Within PET-MAD-S 1.6 (machine-learned potential), cubic AlSb (+1.6% uniaxial strain parallel to [110]) is found to have a V/N of 29.8 Å3/atom. In the lab, unstrained AlSb (F-43m) shows a volume of 28.86 Å³/atom (diffraction).
B2 AuZn (space group Pm-3m) was studied in DFT-PBEsol, where its V/N equals 15.3 Å3/atom. Experimentally, it has a volume of 15.48 Å³/atom (diffraction).